Simulation summary

As measured, ZnSe0.8S0.2 (P63mc) has a band gap of 2.84 eV (nanostructure, UV-vis absorption edge). According to HSE06, ordered ZnSe0.8S0.2 [R3m, #160] has a theoretical band gap Eg of 2.46 eV.
According to HSE06, Na2CuP [Cmcm] has a theoretical band gap Eg of 1.31 eV.
At the optB86b-vdW level, Ag2NaTe2 [P-3m1, #164] shows a theoretical band gap Eg of 0.00 eV.
At the HSE06 level, monoclinic zinc tungstate shows a theoretical band gap Eg of 4.52 eV.
At the HSE06 level, AgC2O2 [P2_1/c, #14] shows a theoretical band gap Eg of 2.78 eV.
In the lab, V2O3 (C2/c) shows a band gap of 0.6 eV (at an unstated temperature). According to r2SCAN+U, vanadium(III) oxide [Ibca, #73] has a theoretical band gap Eg of 0.92 eV.
At the r2SCAN+U level, Li4NiAs2O8 [P2_1/c, #14] shows a theoretical band gap Eg of 3.70 eV.
According to r2SCANh, ScAgSe2 [P-3m1, #164] has a theoretical band gap Eg of 1.57 eV.
Measurements on ZnGa2Se4 (I-4) find a band gap of 2.2 eV (defect chalcopyrite, 298 K, approximate). According to DD-RSH-CAM with spin-orbit coupling, defect chalcopyrite zinc gallium selenide [I-4, #82] has a theoretical band gap Eg of 2.84 eV.
Experiment gives BiO2 (C2/c) an optical gap of 2.0 eV (at an unstated temperature). According to DD-r2SCANH with spin-orbit coupling, bismuth tetroxide [C2/c, #15] has a theoretical band gap Eg of 2.83 eV.
According to HSE06, Ta3KO8 [P2_1/c, #14] has a theoretical band gap Eg of 5.01 eV.
According to HSE06, K4BeAs2 [R-3m] has a theoretical band gap Eg of 1.51 eV.
According to an optimally tuned hybrid with spin-orbit coupling, Al2InN3 [Cmc2_1, #36] has a theoretical band gap Eg of 3.87 eV.
In the lab, AlN (F-43m) shows a band gap of 5.34 eV (zincblende). According to HSE06, zinc blende aluminum nitride has a theoretical band gap Eg of 4.55 eV.
According to r2SCAN, perovskite SrHfS3 [Pnma] has a theoretical band gap Eg of 1.82 eV.
At the DD-RSH-CAM with spin-orbit coupling level, Ga3AgAs2Se2 [P-4m2, #115] shows a theoretical band gap Eg of 1.17 eV.
Experimentally, C (phase not stated) has a band gap of 5.5 eV (indirect). According to r2SCAN+rVV10, carbon [Immm, #71] has a theoretical band gap Eg of 0.89 eV.
At the HSE06 level, TiMgN2 [R-3m, #166] shows a theoretical band gap Eg of 1.29 eV.
When InPS4 (I-4) is measured, the band gap is 3.44 eV. At the B3LYP level, InPS4 [I-4] shows a theoretical band gap Eg of 3.72 eV.
At the HSE06 level, Al2InP3 [Cc, #9] shows a theoretical band gap Eg of 2.30 eV.
At the HSE06 level, dicesium disulfide [Immm, #71] shows a theoretical band gap Eg of 2.70 eV.
According to r2SCANh, La3BiO7 [Cmcm] has a theoretical band gap Eg of 2.71 eV.
According to r2SCAN, sodium metasilicate [Cmc2_1, #36] has a theoretical band gap Eg of 4.69 eV.
At the r2SCAN level, Ga2V4N [I4_1/amd, #141] shows a theoretical band gap Eg of 0.00 eV.
According to HSE06, ZnCu2SiTe3S [Cm, #8] has a theoretical band gap Eg of 1.12 eV.
At the r2SCAN+rVV10 level, AsTeS3 [P2_1/m, #11] shows a theoretical band gap Eg of 0.00 eV.
At the HSE06 level, CuHg2AlS4 [I-42m] shows a theoretical band gap Eg of 1.44 eV.
At the G0W0 with spin-orbit coupling level, PX-phase PTO shows a theoretical band gap Eg of 4.16 eV.
At the HSE06 level, In2GeS [I-42d] shows a theoretical band gap Eg of 0.69 eV.
At the DD-r2SCANH with spin-orbit coupling level, Al2Mg3Se6 [R3, #146] shows a theoretical band gap Eg of 3.93 eV.
At the DD-RSH-CAM with spin-orbit coupling level, La2Zn2O5 [Pnma] shows a theoretical band gap Eg of 4.64 eV.
At the DD-r2SCANH with spin-orbit coupling level, aluminum monotelluride [P-6m2, #187] shows a theoretical band gap Eg of 2.01 eV.